DFT results

PET-OMat-S (machine-learned potential) predicts that B1 C1 Fe1 (P6$_{3}$mc, no. 186) has a volume of 8 Å³ per atom.
GW (G₀W₀@PBE) predicts that ordered Sc$_{0.25}$Ga$_{0.25}$Al$_{0.5}$N (P3m1, no. 156) (-1.5% biaxial strain parallel to (0001)) has a computed band gap of 4.3 eV.
WC predicts that Eu3PBi (P-6m2) has a density of states within about 0.2 eV of the Fermi level of 1.280 states/eV per atom, a spin polarisation near the Fermi level of 97.52 % and a largest spin moment on one atom of 6.800 μB.
GLLB-SC predicts that silica (SiO$_{2}$) (P6$_{2}$22, no. 180) ((0001) plane strained biaxially by +2%, remaining dimensions unchanged) (remark: doubtful) has a hole mass (harmonic mean over directions) of 3.444 m_e.
EAM (force field) gives Mo2 W1 (C2/m, no. 12) ([010], [001] shear strain component = +1.8%) an energy relative to the unstrained cell of 2.249 meV/atom and a shear stress of 2.531 GPa.
DFT (PBEsol) predicts that Li3 S5 Se1 V3 (Cm, no. 8) (+1.5% biaxial strain parallel to (001)) has a longest distance from S to its first shell of neighbours of 2.663 Å and a strain normal to the (001) plane of -1.282 %.
DFT (PBEsol) predicts that LiLaVAs2 (Pmmm) has a volume of 19 Å³ per atom.
DFT (LDA) predicts that Mg3 Se1 Te2 (Imm2, no. 44) (under uniaxial strain of +1.5% in the [100] direction) has a computed band gap of 2.0 eV.
PBEsol+D3 gives CdHgTe2 (Pmn21) a volume of 34 Å³ per atom.
HSE06@PBE predicts that Cd1 Cs1 Se3 Y1 (Cmcm, no. 63) (+2% biaxial strain parallel to (010)) has a computed smallest direct gap of 2.947 eV. Measurements on Cd1 Cs1 Se3 Y1 (Cmcm) find an optical gap of 2.54 eV (for light along the 11.1 Å axis, at an unstated temperature, by optical absorption, on a single crystal).
DFT (PBEsol) gives In3GaSe4 (I-42m) (-1.5% uniaxial strain along [001]) a volume of 25 Å³ per atom.
DFT (LDA) gives As1 B1 Ga1 Sb1 (R3m, no. 160) (under an applied pressure of 5 GPa) a lattice constant a of 3.218 Å, a lattice constant c of 23.99 Å, a density of 6.422 g/cm³, a mean distance to the nearest neighbour of 2.196 Å, a shortest distance from As to its first shell of neighbours of 1.969 Å and a longest distance from As to its first shell of neighbours of 1.969 Å.